Computed values

PBEsol gives TaNb2P3 in No. 8 (uniaxial [010] strain of -1.5%) an a-axis lattice constant of 11.82 Å, a length of lattice vector b of 3.266 Å, a length of lattice vector c of 9.994 Å, a mass density of 8.245 g/cc, an average nearest-neighbor distance of 2.511 Å and a minimum first-shell coordination distance d_min of Nb of 2.507 Å.
RPBE gives Ta2O5 in No. 139 a cell volume per atom of 19.4 A^3/atom. Measurements on Ta2O5 (Pmmm) find a volume of 12.73 Å³/atom (diffraction).
vdW-DF predicts that Li2Mn3TaO8 in C2/m has a cell volume per atom of 11.5 A^3/atom.
GFN1-xTB (tight binding) predicts that Mo4SSe7 in Cm (-0.8% uniaxial strain along [010]) (remark: doubtful: it relaxed to a cell whose proportions differ from the given one's by over 8%) has a m_h* (harmonic average over directions) of 1.257 m₀, an E_strain of 0.490 meV/atom and a uniaxial stress σ (positive in tension) of -0.978 GPa.